At the HSE06 level, ScGe2SbTe5 (P3m1) (at 2 GPa) (remark: doubtful: the step to a band edge, which was taken from another method's bands, may not hold here) shows a calculated smallest direct gap of 0.503 eV.

At the WC level, Pb₂HfSnO₆ (P4/mmm) shows a calculated smallest direct gap of 2.431 eV.

According to HSE06, AlBN₂ (P3m1) has a calculated smallest direct gap of 6.504 eV.

At the HSE03 level, KF (Fm-3m) shows a calculated smallest direct gap of 8.514 eV. Measurements on KF (Fm-3m) find an optical gap of 9.8 eV (lowest absorption peak).

At the HSE06@PBE level, MgSO4 (Cmcm) (-1.5% biaxial strain in the (001) plane) shows a calculated smallest direct gap of 8.084 eV.

At the PBE level, Na2Au4CdS4 (Ibam) shows a calculated smallest direct gap of 1.898 eV.

At the PBE0@PBE level, B1 KCl (-2.4% biaxial strain in the (001) plane) shows a calculated smallest direct gap of 7.228 eV. As measured, unstrained KCl (NaCl structure, Fm-3m) has a band gap of 8.5 eV (approximate value).

According to HSE06@PBE, Ga₃AlSbAs₃ (Cm) has a calculated smallest direct gap of 0.747 eV.

At the HSEsol level, Si3Ge (P-4m2) shows a calculated smallest direct gap of 1.201 eV.

At the HSE06 level, tetragonal SnTiO3 (P4mm) shows a calculated smallest direct gap of 3.267 eV.

At the PBEsol level, a sheet of WSSe (-0.8% biaxial strain in its plane) shows a calculated smallest direct gap of 1.949 eV.

According to LDA, h-BN (P63/mmc) (-2.4% uniaxial strain along [1-100]) has a calculated smallest direct gap of 3.467 eV. Experimentally, BN (hexagonal (layered), P63/mmc) has a smallest direct gap of 6.42 eV (film, 300 K, photocurrent excitation spectroscopy).